NpFe2Si2 (I4/mmm), +3% biaxial strain in the (001) plane; MACE-MPA-0 (machine-learned potential) (remark: without LO-TO splitting); maximum zone-center phonon frequency (no LO-TO splitting): 349 1/cm
TiZrCN (P4mm, No. 99); DFT (r2SCAN); a: 3.180 Å; lattice constant c: 8.975 Å; D$_{calc}$: 6.041 g/cm3; avg. NN distance r$_{NN}$: 2.154 Å
C8H5NiS5 (P21), at 3 GPa; r2SCAN+D3(BJ) (remark: without LO-TO splitting); maximum zone-center phonon frequency (no LO-TO splitting): 3281 1/cm
zircon-type LuVO4 (I41/amd), +1% uniaxial strain along [110]; DFT (r2SCAN); effective mass of electrons: 1.18 m_0
Sr2VNbO6 (C2/m), spins ferromagnetic; v2-sregTM; total magnetic moment per atom: 0.18 μ_B/atom
O (Cmme); DFT-LDA; G$_{H}$: 7.33 GPa; isotropic Young's modulus in the Voigt–Reuss–Hill (VRH) scheme: 19.48 GPa; energy difference ΔE with respect to the C2/m phase: -217.3 meV atom⁻¹; Poisson's ratio (Voigt–Reuss–Hill average): 0.329
Ir-Pt-Pd compound Ir$_{2}$PtPd (P4/mmm, No. 123); r2SCAN+rVV10; atomic volume: 14.5 Å³ per atom
C$_{2}$I$_{4}$O$_{2}$Pt$_{2}$ (C2/c, No. 15), -0.75% biaxial strain in the (001) plane; rVV10; atomic volume: 28.1 Å³ per atom
Ga$_{2}$Sb$_{4}$P$_{5}$As (P3m1, No. 156); DFT (r2SCAN) (remark: doubtful: it relaxed to a cell whose proportions differ from the given one's by over 8%); formation energy: 0.04 eV atom⁻¹
C2H9N4Te4P (Cc); HSE06+D3(BJ); theoretical minimum direct energy gap: 1.938 eV; reciprocal of the direction-averaged inverse hole effective mass: 0.954 m_0
chromium boride Cr$_{5}$B$_{3}$ (I4/mcm, No. 140), +2.25% shear strain between [001] and [100]; DFT-LDA; electronic DOS in a window of about ±0.4 eV centered on the Fermi energy: 0.825 states/eV per atom
Ba-Mg-Cu compound Ba$_{6}$MgCu (I4/mmm, No. 139); PET-OMat-S (machine-learned potential); atomic volume: 49.9 Å³ per atom
strontium gold antimonide Sr$_{4}$Au$_{3}$Sb (I4/mmm, No. 139), -2% biaxial strain in the (001) plane; hybrid DFT (HSE06); atomic volume: 28.9 Å³ per atom
indium gallium nitride InGa$_{4}$N$_{5}$ (Cm, No. 8); DFT (PBEsol); effective mass of electrons: 0.12 m_0
Sc-Ir-Hg compound Sc$_{3}$Ir$_{2}$Hg$_{3}$ (P$\bar{6}$2m, No. 189); MACE-MPA-0 (machine-learned potential); bulk modulus B$_{0}$: 91 GPa
CdGeP$_{2}$ chalcopyrite, +2.4% biaxial strain in the (110) plane; HLE17; median of the energy distribution of optical transitions: 4.004 eV
Mo2Re2S3Te5 (P3m1), at 0.5 GPa; hybrid DFT (HSE06); theoretical bandgap energy: 0.00 eV
lithium beryllium silicide Li$_{2}$BeSi (F$\bar{4}$3m, No. 216); mTASK; effective mass of electrons: 0.43 m_0
barium calcium telluride Ba$_{4}$CaTe$_{5}$ (R$\bar{3}$m, No. 166); DFT (r2SCAN); theoretical bandgap energy: 1.90 eV
SrCaAg2AsP (P-3m1), +3% biaxial strain in the (0001) plane; SevenNet-0 (machine-learned potential); E$_{strained}$ − E$_{unstrained}$: 16.04 meV atom⁻¹; ⟨σ$_{∥}$⟩ (tension positive): 3.533 GPa
magnesium mercury zinc sulfide Mg$_{2}$HgZnS$_{4}$ (Cm, No. 8), +1.5% biaxial strain in the (010) plane; hybrid DFT (HSE06); a: 13.42 Å; lattice parameter b: 3.949 Å; lattice constant c: 7.073 Å; D$_{calc}$: 3.983 g/cm3; avg. NN distance r$_{NN}$: 2.427 Å; minimum distance from Zn to its nearest neighbors: 2.370 Å
bismuth lanthanum gallium oxide Bi$_{2}$LaGaO$_{6}$ (R3, No. 146); DFT (PBEsol); reciprocal of the direction-averaged inverse hole effective mass: 2.586 m_0; median of the energy distribution of optical transitions: 5.813 eV
Pd-Cu compound Pd$_{3}$Cu$_{7}$ (C2/m, No. 12); DFT (PBEsol); lowest ω$_{opt}$(Γ) (< 0 if imaginary): 79.94 1/cm
C$_{7}$H$_{7}$ClO$_{4}$ (P$\bar{1}$, No. 2); rVV10; atomic volume: 10.0 Å³ per atom [lab value: volume 10.36 Å³/atom (120 K, diffraction)]
Sn$_{8}$GeSi$_{7}$ (P$\bar{4}$, No. 81); PET-OMat-S (machine-learned potential); formation energy: 0.13 eV atom⁻¹
Ga5BP4Sb2 (P3m1); PET-OMAD-S (machine-learned potential); single-crystal elastic constant C44: 33.29 GPa; Poisson's ratio (Voigt–Reuss–Hill average): 0.300; theoretical Vickers hardness (H$_{v}$, empirical model): 4.942 GPa; v$_{L}$ (polycrystal): 4.894 km/s; transverse wave speed c$_{T}$ in a polycrystalline solid: 2.616 km/s; θ$_{D}$ from the mean sound velocity: 315.2 K
calcium nickel oxide Ca$_{2}$Ni$_{2}$O$_{5}$ (P4/mmm, No. 123), +3.6% biaxial strain in the (110) plane, other dimensions held; DFT (r2SCAN); avg. NN distance r$_{NN}$: 2.036 Å; minimum distance from Ni to its nearest neighbors: 1.893 Å; longest Ni–neighbour distance in the first coordination sphere: 1.910 Å
bismuth iridium fluoride BiIrF$_{6}$ (R$\bar{3}$, No. 148); MACE-MPA-0 (machine-learned potential); bulk modulus B$_{0}$: 23 GPa
Nb-In-Al compound Nb$_{12}$InAl$_{3}$ (Pmmm, No. 47), +1.5% uniaxial strain along [010], other dimensions held; vdW-DF-C09 (remark: doubtful: the average over energy may be far from the value at the Fermi level itself, and can even change the other way); electronic DOS in a window of about ±0.4 eV centered on the Fermi energy: 1.210 states/eV per atom
Ni-Cu-Ag-In compound Ni$_{6}$CuAgIn$_{4}$ (I4/mmm, No. 139); DFT (PBEsol); formation energy: -0.03 eV atom⁻¹
scandium indium chromium oxide ScInCr$_{2}$O$_{8}$ (P$\bar{3}$m1, No. 164); hybrid DFT (HSE06) (remark: doubtful: it includes the strain energy of another functional's geometry); formation energy: -1.86 eV atom⁻¹
CsFeO$_{6}$I (P312, No. 149), at 5 GPa; DFT (PBEsol); total magnetic moment per atom: 0.22 μ_B/atom